## Mo2WB6 in R-3m
PET-MAD-S 1.6 (machine-learned potential) results
bulk modulus B: 182 GPa

## Sn<sub>2</sub>CaSrS<sub>4</sub> in P2/m, no. 10
vdW-DF2 results
electron effective mass m*: 0.28 mₑ

## NbZr2TiN4 in Pmm2
PET-OMat-S (machine-learned potential) results
E<sub>form</sub>: -1.57 eV per atom

## K3AlP2 in Ibam
PBEsol results
remark: without LO-TO splitting
ω<sub>max</sub>(Γ): 371 1/cm

## Ga<sub>3</sub>BNAs<sub>3</sub> in Cm, no. 8
MACE-MPA-0 (machine-learned potential) results
E<sub>form</sub>: -0.06 eV per atom

## CaGe in Cmcm, no. 63
HSE06 results
remark: without LO-TO splitting
ω<sub>max</sub>(Γ): 227 1/cm

## PdY in Cmcm, no. 63, ε_[010] = -2.4%, uniaxial
r2SCAN results
lattice parameter a: 3.749 Å
unit-cell edge length b: 10.21 Å
c-axis lattice parameter: 4.632 Å
calculated density: 7.319 g/cm^3
avg. NN distance r<sub>NN</sub>: 2.838 Å
min. Pd–1NN distance: 2.838 Å

## IrHfGe in P-6m2, no. 187
HSE06 results
E<sub>form</sub>: -0.91 eV per atom

## LaAg<sub>5</sub>Ba<sub>2</sub>Se<sub>5</sub>S in Cm, no. 8
r2SCAN results
wavenumber of the lowest-lying optical phonon at the Brillouin zone centre (negative if imaginary): 32.18 1/cm
mean electronic dielectric constant ε<sub>∞</sub>: 6.970
static refractive index n(0) averaged over directions: 2.640

## InBN<sub>2</sub> in P-4m2, no. 115
HSEsol results
calculated E<sub>gap</sub>: 1.94 eV

## SnPb<sub>2</sub>MgSe<sub>4</sub> in C2/m, no. 12, at a pressure of 3 GPa
r2SCAN results
remark: without LO-TO splitting
ω<sub>max</sub>(Γ): 212 1/cm

## alpha-ZrNCl in Pmmn
r2SCAN+D3(BJ) results
wavenumber of the lowest-lying optical phonon at the Brillouin zone centre (negative if imaginary): 83.80 1/cm
lattice thermal conductivity at 300 K, averaged over x, y and z: 12.20 W/m-K
average lattice thermal conductivity of the isotopically pure crystal at 300 K: 12.54 W/m-K

## WSi<sub>5</sub>C<sub>6</sub> in P3m1, no. 156
MS-PBEl results
E<sub>form</sub>: -0.04 eV per atom

## hexagonal diamond Si in P63/mmc, -0.75% biaxial strain in the (0001) plane
CAM-B3LYP results
atomic volume: 19.8 Å3/atom
experiment: unstrained Si (Fd-3m): volume 20.02 Å³/atom (300 K, diffraction)

## SnGe<sub>2</sub>SeS<sub>2</sub> in Cm, no. 8
r2SCAN results
remark: doubtful: it relaxed to a cell whose proportions differ from the given one's by over 8%
atomic volume: 23.8 Å3/atom

## Mg<sub>4</sub>BeSSe<sub>4</sub> in R3m, no. 160
HSE06 results
electron effective mass m*: 0.22 mₑ